First-principles data

r²SCAN run on LaTiTaNbO8 in P2 finished: magnetic moment = 0.08 μB per atom
PW91 run on Cd2SSe in R3m finished: elastic stiffness constant C33 = 83.83 GPa, elastic stiffness constant C44 = 13.32 GPa, VRH Poisson's ratio = 0.361, isotropic aggregate VP = 3.802 km/s, transverse wave speed cT in a polycrystalline solid = 1.771 km/s, elastic-constant Debye temperature TD = 195.8 K
WC run on Cd4Se3Te in R-3m finished: density of electronic states g(E) within roughly 0.2 eV on either side of the Fermi level = 0.220 states/eV per atom
GGA-PBEsol run on K2Li2OI2 in I4/mmm finished: enthalpy of formation = -1.45 eV atom⁻¹
r²SCAN run on GeSi3O8 in C2/m, +2% biaxial strain parallel to (100) finished: calculated bandgap = 4.49 eV
PET-OMAD-S+D3(BJ) (machine-learned potential) run on wurtzite cadmium(II) sulfide finished: volume per atom = 24.0 Å^3/atom; vs measured: volume = 25.12 Å³/atom (diffraction)
PET-OMat-S (machine-learned potential) run on Fe5Co6Pt2Ni in P4mm finished: volume per atom = 12.0 Å^3/atom
PBE+D3(BJ) run on WMo3S4Te4 in Pm, +1% biaxial strain parallel to (001) finished: volume per atom = 20.9 Å^3/atom
GGA-PBEsol run on PtCo2NiB4 in Pm finished: density of electronic states g(E) within roughly 0.2 eV on either side of the Fermi level = 0.520 states/eV per atom
GGA-PBEsol run on Mo6Al7 in R-3m, -0.8% [11-20] uniaxial strain finished: volume per atom = 14.6 Å^3/atom
GGA-PBEsol run on Hf2CrN3 in C2/c finished: volume per atom = 10.6 Å^3/atom
GGA-PBE run on Al4P2AsSb in Pmm2 finished: lowest zone-centre optic mode frequency (negative when imaginary) = 73.36 cm-1
GGA-PBE run on Li4CoF7 in F-43m, -0.75% biaxial strain parallel to (001) finished: mass density = 2.500 g/cc
GGA-PBEsol run on YMnS3 in P63/mmc (remark: doubtful) finished: density of electronic states g(E) within roughly 0.2 eV on either side of the Fermi level = 0.170 states/eV per atom, spin polarisation in the vicinity of the Fermi level = 62.48 %
GGA-PBE run on Cs3Ta2NbO9 in P-3m1 finished: enthalpy of formation = -2.35 eV atom⁻¹
GGA-PBE run on rock-salt rubidium fluoride finished: volume per atom = 23.4 Å^3/atom; vs measured: volume = 22.43 Å³/atom (diffraction)